Calculated properties

| Formula | Space group | Case | Method | Remark | Result | measured |
|---|---|---|---|---|---|---|
| Fe2PCl | P4mm | sheet, 1 layer | rev-vdW-DF2 | - | total magnetic moment per atom 1.1 μB per atom | - |
| MoTe2 | - | V(Te)[0] in a sheet, periodic cell with 36 atoms | LDA | doubtful | CBM depth below vacuum 4.2 eV | - |
| Au5Li2 | C2/m | (100) facet, 9.4 Å thin film | PBE+rVV10L | doubtful | DOS near E_F (about ±0.2 eV) 0.266 states/eV per atom | - |
| MoSeS | Pm | freestanding sheet, 1 ML | HSE06@PBE | - | CBM depth below vacuum 3.5 eV | - |
| VTiGeSi3 | C2 | (100) facet, 4.1 Å thin film | PBE | doubtful: it includes the strain energy of another functional's geometry | γ_surf 1.6 J/m² | - |
| zinc-blende ZnS | F-43m | - | r2SCAN+D3(BJ) | - | polycrystalline shear modulus in the Voigt-Reuss-Hill approximation 36.73 GPa; isotropic Young's modulus in the Voigt–Reuss–Hill (VRH) scheme 96.03 GPa; elastic stiffness constant C11 112.2 GPa; elastic stiffness constant C12 68.37 GPa; elastic stiffness constant C44 51.93 GPa; Poisson's ratio (Voigt–Reuss–Hill average) 0.307 | shear modulus 31.2 GPa (β), Young's modulus 74.5 GPa (zinc blende), C11 104.6 GPa (single crystal, 300 K), C12 65 GPa (cubic, single crystal), C44 46.2 GPa (cubic ZnS structure), Poisson's ratio 0.318 (isotropic average of measured elastic constants) |
| PbSiAs2 | R3m | Al(Si), biaxially strained by -1.5% in the ordered crystal's own (0001) plane, 1 out of 7 | PBE+D3(BJ) | doubtful | c 26.24 Å; per-atom volume change ΔV/V_0 0.439 % | - |
| Si3Ge | P3m1 | - | HSE06 | - | computed bandgap energy 1.1 eV | - |
| H2NiO2 | P-3m1 | sheet, 2 layers | rev-vdW-DF2 | - | electron effective mass 0.76 m_0 | - |
| ordered Hf0.5Ti0.5Si | Pmc21 | (010) facet, 10.3 Å thin film | LDA | doubtful: it includes the strain energy of another functional's geometry | γ_surf 2.8 J/m² | - |
| Ge2Sb2Te5 | Cm | Sb(Te)[0] (site 2 of 5), periodic cell with 36 atoms | r2SCAN | doubtful | total magnetic moment per cell 0.999 μ_B | - |
| SiO2 | P-1 | O(i)[0], 36-atom supercell, O-rich conditions | SevenNet-l3i5 (machine-learned potential) | - | defect formation enthalpy ΔH_f 2.2 eV | - |
| Nb2MgO6 | P-421m | (100) facet, 4.8 Å thin film | PBE | - | ionization energy 8.2 eV | - |
| HfTaNbC3 | Imm2 | (010) surface, 11.2 Å film | WC | doubtful: it includes the strain energy of another functional's geometry | γ_surf 1.9 J/m² | - |
| alpha-quartz GeO2 | P3221 | (0001) facet, 7.6 Å thin film | PBEsol | - | ionization energy 8.2 eV | - |
| beta-Si3N4 | - | Sb(Si), sublattice concentration 1/12 | PBE | doubtful | total magnetic moment per cell 0.500 μ_B; largest on-site spin moment 0.089 μ_B | - |
| ordered WSe1.25Te0.75 | P3m1 | I(Te) (site 2 of 3), sublattice concentration 1/9 | PBE+D3(BJ) | doubtful | average distance from the impurity site to the 3 nearest atoms 2.783 Å | - |
| FeRuCl6 | R3 | freestanding sheet, 1 ML | PBE | - | largest on-site spin moment 3.811 μ_B | - |
| η-Hf3N2 | R-3m | - | r2SCAN | - | DOS near E_F (about ±0.4 eV) 0.292 states/eV per atom | - |
| NbMnP | Pnma | (010) surface, 3.6 Å film | r2SCAN | doubtful | WF 4.3 eV | - |
| fluorite CaF2 | - | (111) facet, 6.2 Å thin film | PET-MAD-S 1.6 (machine-learned potential) | - | γ_surf 0.5 J/m² | surface energy 0.45 J/m² (fluorite, single crystal, (111) face, cleavage) |
| zinc-blende SiGe | F-43m | - | GW (G0W0 from PBE) | - | computed bandgap energy 1.0 eV | Si0.5Ge0.5 (alloy, amorphous): optical gap 1.43 eV (film, hydrogenated a-Si,Ge:H, about 50 at.% Ge, magnetron sputtered, Tauc plot) |
| CuAl | - | (100)-oriented film, approximately 11 Å thick, with Sn on the outermost Al sites | PBEsol | - | DOS near E_F (about ±0.2 eV) 0.287 states/eV per atom | - |
| BiMn | P63/mmc | (10-10) facet, 11.0 Å thin film | PBEsol | - | DOS near E_F (about ±0.2 eV) 0.567 states/eV per atom; largest on-site spin moment 3.404 μ_B | - |
| CaMnO3 | Pnma | (100) surface, 5.4 Å film | LDA | not the ground state | ionization energy 5.5 eV | - |
| InAu3 | Fmmm | - | PBEsol | - | computed bandgap energy 0.0 eV | - |
| RuCo3Si8 | Pm-3m | - | PBEsol | - | cell volume per atom 13 Å³ per atom | - |
| GeSiO4 | Cmmm | neutral Ge-on-Si antisite, under -1.5% of biaxial strain in the (001) plane ({001} on the underlying tetragonal axes), 24-atom cell, from the pure elements | RPBE | doubtful: it includes the strain energy of another functional's geometry | defect formation enthalpy ΔH_f 3.7 eV | - |
| Li3As | P6/mmm | V(As)[0], periodic cell with 32 atoms | PBE | - | average outward relaxation of the first-neighbor shell around the defect 0.041 Å; maximum host-atom displacement 0.063 Å | - |
| Pb3S2Se | Cmmm | - | PBE | - | a-axis lattice constant 6.081 Å; lattice parameter b 18.25 Å; c 6.081 Å | - |
| Al2BiLaO6 | R32 | - | PBEsol | - | a-axis lattice constant 5.356 Å; c 12.99 Å | - |
| ordered In0.5Ga0.5P0.25Sb0.75 | Cm | - | LAK | doubtful: it includes the strain energy of another functional's geometry | mixing energy relative to In4PSb3 and Ga4PSb3 in the Cm structure 28.44 meV atom⁻¹ | - |